First-principles data

AlB2-type YB2 [P6/mmm] | WC | atomic volume: 11.9 A^3/atom; vs experimental value: volume 12.12 Å³/atom (diffraction)
RuCoIrPtSi8 [#25] | PBEsol | E_f: -0.51 eV per atom
Al2AsSb [#31] | PBE+D3(BJ) | electron band mass: 0.36 m0
Ag6InSn [#123], biaxially strained by -1.5% in the (001) plane | PBEsol | atomic volume: 17.9 A^3/atom
LaCo2B [#180] | PBE | largest atomic spin magnetic moment: 0.000 μB
MgZnO2 [P4/mmm] | LDA | static relative permittivity: 15.4
Ta3VO10 [#38], [001], [100] shear strain component = +4.5% | PBE (remark: doubtful) | reciprocal of the direction-averaged inverse hole effective mass: 8.296 m0
Rh2InGe3 [#42] | PET-MAD-S 1.6 (machine-learned potential) | modulus of rigidity (Hill average): 45.28 GPa | isotropic Young's modulus in the Voigt–Reuss–Hill (VRH) scheme: 121.4 GPa
ErYHgCd [#216] | PET-OMat-S (machine-learned potential) | atomic volume: 25.7 A^3/atom
TiAl5 [C2/m] | LDA (VWN) | D(E) averaged from about 0.2 eV below to about 0.2 eV above EF: 0.532 states/eV per atom
CoRu3AgCd3 [#99] | PET-OMat-S (machine-learned potential) | E_f: 0.34 eV per atom
Li2TaNbO6 [#148] | rSCAN (remark: doubtful: it includes the strain energy of another functional's geometry) | E_f: -2.86 eV per atom
Al6P2As3Sb [#8], +0.8% [001] uniaxial strain | PET-MAD-S 1.6 (machine-learned potential) (remark: without LO-TO splitting) | highest-frequency Γ mode without LO–TO splitting: 393 cm^-1
NbWB2 [#38] | PBEsol | D(E) averaged from about 0.2 eV below to about 0.2 eV above EF: 0.368 states/eV per atom | average Fermi velocity: 5.968 10⁵ m/s
KCO2 [Pbam], +4.5% shear strain between [010] and [001] | HSE06 | calculated smallest valence-to-conduction band gap at the same k-point: 4.490 eV
Li3Pb [#225] | revTPSS | D(E) averaged from about 0.2 eV below to about 0.2 eV above EF: 0.323 states/eV per atom | average Fermi velocity: 8.359 10⁵ m/s